Computed values

compound, symmetry, case, theory, remark, result, experimental value
Mg5NiIn, P4/mmm, "+1.5% biaxial strain in the (001) plane, other dimensions held", HSE06, -, calculated band gap 0.0 eV, -
β-Cr₂N, -, at a pressure of 4 GPa, TASK, -, calculated band gap 0.0 eV, "Cr2N (P-31m) at ambient pressure: band gap 0 eV (metallic, no gap)"
orthorhombic Ga₅PAs₄, "Imm2, #44", "(001) biaxial strain, ε_∥ = +3%, ε_⊥ = 0", WC, -, calculated band gap 0.2 eV, "unstrained Ga5PAs4 (alloy, F-43m): band gap 1.62 eV (300 K)"
Ti2InAl, P4/mmm, -0.8% biaxial strain in the (100) plane, HSE06, -, calculated band gap 0.0 eV, -
hexagonal AuNiSn, "P6̄2m, #189", "(112̄0) biaxial strain, ε_∥ = +1.6%, ε_⊥ = 0", PET-OMAD-S (machine-learned potential), -, "elastic strain energy 6.620 meV/atom; average in-plane normal stress (+ tensile, − compressive) 3.849 GPa", -
Mn4Pd8MgZnBi2, C2/m, -, HSE06, -, ΔH_f -0.6 eV per atom, -
trigonal Nb₃W₂Mo₄, "P3̄m1, #164", -, PBEsol, -, ΔH_f -0.1 eV per atom, -
rhombohedral Mg₂LaBiO₆, "R3, #146", "R3-ordered, unlike-pair fraction 50%", HSE12s, doubtful: it includes the strain energy of another functional's geometry, energy difference ΔE with respect to the R3 arrangement having 100% dissimilar-atom pairs 69.02 meV/atom, -
monoclinic CsK₂Cr₃Te₆, "C2/m, #12", ferromagnetically ordered, r2SCAN, -, cell volume per atom 31 Å3/atom, -
trigonal NaMgSbCl₆, "P312, #149", -, MACE-MPA-0+D3(BJ) (machine-learned potential), -, bulk modulus K 24 GPa, -
hexagonal SnSSe, "P6₃mc, #186", +1% equibiaxial strain in (0001), rev-vdW-DF2, -, frequency of the lowest Γ-point optical mode (negative values denote imaginary frequencies) 23.59 cm⁻¹, -
orthorhombic MgHg₃STe₃, "Pmm2, #25", -, PET-OMAD-S (machine-learned potential), -, ΔH_f -0.4 eV per atom, -
orthorhombic AgAuAl, "Amm2, #38", -, PET-OMat-S (machine-learned potential), -, cell volume per atom 17 Å3/atom, -
monoclinic SrMgO₄, "C2, #5", +1.5% equibiaxial strain in (100), RS-DDH, -, "calculated direct gap E_g,dir 6.418 eV; median optical excitation energy 13.03 eV", -
hexagonal FeCoSi, "P6₃/mmc, #194", -, PBEsol, -, cell volume per atom 11 Å3/atom, -
trigonal HfVS₃Te, "P3m1, #156", +3% equibiaxial strain in (0001), PBEsol, -, magnetization M 0.2 μ_B/atom, -
tetragonal TiNbTe, "P4/nmm, #129", -, TPSS, -, density of states within about 0.2 eV of the Fermi energy 0.819 states/eV per atom, -
orthorhombic CaScAgTe₃, "Cmcm, #63", -, r2SCAN, -, cell volume per atom 28 Å3/atom, -
SrCo3O4, Cmmm, -, r2SCAN+rVV10, -, density of states within about 0.2 eV of the Fermi energy 0.229 states/eV per atom; spin polarisation near the Fermi level -36.84 %; max. atomic spin moment m_s 2.395 μB, -
orthorhombic HfPt₆Al, "Amm2, #38", -, MACE-MPA-0 (machine-learned potential), -, bulk modulus K 241 GPa, -
rhombohedral BaCuZn₂, "R3̄m, #166", -, LDA, doubtful: it includes the strain energy of another functional's geometry, total-energy difference E − E_Cmcm 19.94 meV/atom, -
rhombohedral Sn₃Si₄C₃, "R3m, #160", -, PBEsol, -, cell volume per atom 18 Å3/atom, -
orthorhombic ZrSc₂Ti₃Sn₃, "Amm2, #38", -, BEEF-vdW, -, cell volume per atom 21 Å3/atom, -
rhombohedral Ca₄PdSe₆, "R3̄c, #167", -, PBEsol, without LO-TO splitting, top zone-centre optical mode 236 cm⁻¹, -
PbTa7O9, P4/mmm, -, HSE06, without LO-TO splitting, top zone-centre optical mode 600 cm⁻¹, -
trigonal CdGeGa₂O₅, "P3m1, #156", -, r2SCAN+rVV10, -, calculated band gap 0.8 eV, -
trigonal FeMnCo₂Ni₈, "P3̄1m, #162", -, r2SCAN+rVV10, -, calculated band gap 0.0 eV, -
Pt5Cu, Cmmm, -, SevenNet-l3i5 (machine-learned potential), -, frequency of the lowest Γ-point optical mode (negative values denote imaginary frequencies) 93.69 cm⁻¹, -
orthorhombic HfCoGe, "Pnma, #62", -, r2SCAN, -, cell volume per atom 15 Å3/atom, -
tetragonal Ti₃NP, "I4/mcm, #140", -, MACE-MPA-0 (machine-learned potential), -, frequency of the lowest Γ-point optical mode (negative values denote imaginary frequencies) -80.72 cm⁻¹, -
tetragonal ScCu₂Co, "P4/mmm, #123", at the lattice parameters of ScIr₂Co, PBEsol+DMFT, -, long-time d-shell moment in the paramagnet (maximum over sites) 0.214 μB; largest instantaneous d-shell magnetic moment 1.431 μB; quasiparticle mass renormalisation 1.269, -
trigonal Ca₃Al₃Sn₂NbO₁₄, "P321, #150", -, PBEsol, doubtful: two programs disagree under PBEsol, directional harmonic mean hole mass ⟨1/m_h*⟩⁻¹ 2.380 m_0; C11 85.73 GPa; C12 122.8 GPa, -